Calculated properties

| formula | space group | case | method | remark | result | observed |
|---|---|---|---|---|---|---|
| LaTaN2O | P3221 | - | HSEsol | - | calculated energy band gap 2.15 eV | LaTaN2O (C2/m): band gap = 1.99 eV (powder, diffuse reflectance) |
| BaCa3Rh6Cu2 | R3m | -2.4% uniaxial strain along [0001] | HSE12s | - | density of states within about 0.4 eV of the Fermi energy 0.565 states/eV per atom; strain energy 4.233 meV per atom; uniaxial tensile stress (negative in compression) -3.150 GPa | - |
| Li4FeN2 | Immm | - | optB86b-vdW | - | magnetization M 0.32 Bohr magnetons per atom | - |
| K2CrSe2 | Ibam, No. 72 | - | PBEsol | not the ground state | cell volume per atom 29.3 A^3/atom | - |
| carbon tetrabromide phase II | - | at a pressure of 8 GPa | LDA | - | electron effective mass 1.47 m0 | - |
| Cr6InSi | Pm-3 | -2% biaxial strain in the (001) plane | r2SCAN | - | mass per unit volume 7.772 g cm⁻³; nearest-neighbor distance averaged over all atoms 2.138 angstrom; distance from silicon to the closest atom in its first coordination shell 2.485 angstrom; longest Si bond length in the first coordination shell 2.545 angstrom; strain component in the direction normal to (001) 1.349 % | - |
| Sr2Cr3O5 | Cmmm | - | LDA | - | density of states within about 0.2 eV of the Fermi energy 0.711 states/eV per atom; spin polarization near the Fermi level 69.33 %; largest local magnetic moment (spin contribution) 3.348 μ_B | - |
| BeMnO2 | I-42d, No. 122 | - | TM | not the ground state | cell volume per atom 9.6 A^3/atom | - |
| Ca6SSe3Te2 | C2/m, No. 12 | - | r2SCAN | - | formation enthalpy -2.17 eV atom⁻¹ | - |
| CdZn4S2Se3 | Imm2, No. 44 | under biaxial strain of -2% in the (100) plane | PBEsol | - | directionally averaged hole effective mass (harmonic mean) 0.264 m0; strain energy 6.696 meV per atom; average in-plane stress (tensile positive) -2.438 GPa | - |
| C2H8N2 | P21/c | at 1 GPa | r2SCAN+D3(BJ) | doubtful: two programs disagree under rVV10 | directionally averaged hole effective mass (harmonic mean) 1.142 m0 | - |
| Cu2CdIn2Se5 | Cm, No. 8 | - | MACE-MPA-0+D3(BJ) (machine-learned potential) | - | cell volume per atom 25.2 A^3/atom | - |
| Hf2N2O | C2/m, No. 12 | under biaxial strain of +1% in the (001) plane | MS2 | - | calculated direct gap E_g,dir 2.474 eV | - |
| TaCr2MnO8 | Cm, No. 8 | - | N12 | - | magnetization M 0.67 Bohr magnetons per atom | - |
| Sc5GeS4 | I4/m, No. 87 | - | SevenNet-l3i5 (machine-learned potential) | without LO-TO splitting | highest phonon wavenumber at q = 0 (without LO–TO splitting) 276 cm-1 | - |
| ZnHgS2 | P2_1/m, No. 11 | - | HLE16 | - | electron effective mass 0.32 m0 | - |